Calculated properties

1. PdGa (space group P2₁3): HSEsol formation energy -0.84 eV atom⁻¹; vs measured: formation enthalpy -143 kJ/mol (give or take 0.024, by high-temperature direct synthesis calorimetry)
2. kyawthuite (BiSbO₄): BLYP formation energy -1.27 eV atom⁻¹
3. Tl2S (space group R3): rVV10 formation energy -0.37 eV atom⁻¹; vs measured: Tl2S (R-3): formation enthalpy -22.7 kcal/mol (298 K)
4. KTaO₃ (space group Pm3̄m): r2SCAN+D3 longitudinal sound speed 7.49 km s⁻¹, shear wave velocity 4.41 km s⁻¹, Debye temperature T_D 620 K; vs measured: Debye temperature 311 K (single crystal)
5. diamond-cubic Ge (space group Fd3̄m): r2SCAN+D3 static dielectric constant ε_0 16.9; vs measured: static permittivity 16 (roughly, at room temperature)
6. K2Mo2O7 (space group P-1): GGA-PBEsol (remark: of the electrons alone, at long wavelengths) optical index n 1.83, optical birefringence 0.248
7. PdSn₂ (space group I4₁/acd): optB86b-vdW formation energy -0.39 eV atom⁻¹; vs measured: formation enthalpy -150 kJ/mol (at 300 K, by direct drop calorimetry)
8. iseite (Mn₂Mo₃O₈): HSEsol magnetic moment 0.00 Bohr magnetons per atom
9. rock-salt MgS (space group Fm-3m): optB86b-vdW volume 17.6 Å^3/atom; vs measured: volume 17.61 Å³/atom (diffraction)
10. CsB₃O₅ (space group P2₁2₁2₁), geometry optimized with r2SCAN: HISS theoretical E_g^dir 8.16 eV; vs measured: optical gap 7.42 eV (absorption edge)
11. cubic perovskite KMnF₃ (space group Pm3̄m): r2SCAN0 single-crystal elastic constant C33 138 GPa, single-crystal elastic constant C44 26.6 GPa, single-crystal elastic constant C66 26.6 GPa; vs measured: C44 25.6 GPa (perovskite, single crystal, 298 K, Brillouin light scattering)
12. Ba₂B₁₀O₁₇ (space group P1̄): SCAN theoretical energy gap 6.50 eV
13. CsYTe₃O₈ (space group R3̄): r2SCAN+D3 formation energy -1.86 eV atom⁻¹
14. rock-salt AgBr (space group Fm-3m): BLYP (remark: without LO-TO splitting) highest phonon wavenumber at q = 0 (without LO–TO splitting) 50 cm^-1; vs measured: highest zone-centre phonon 85 cm⁻¹ (25 K, far-infrared reflection)
15. chalcopyrite CdSnP₂: r2SCAN+D3 static dielectric constant ε_0 13.2; vs measured: static permittivity 11.8 (chalcopyrite)
16. stannite Cu₂ZnSnSe₄: r2SCANh volume 23.0 Å^3/atom; vs measured: volume 22.93 Å³/atom (diffraction)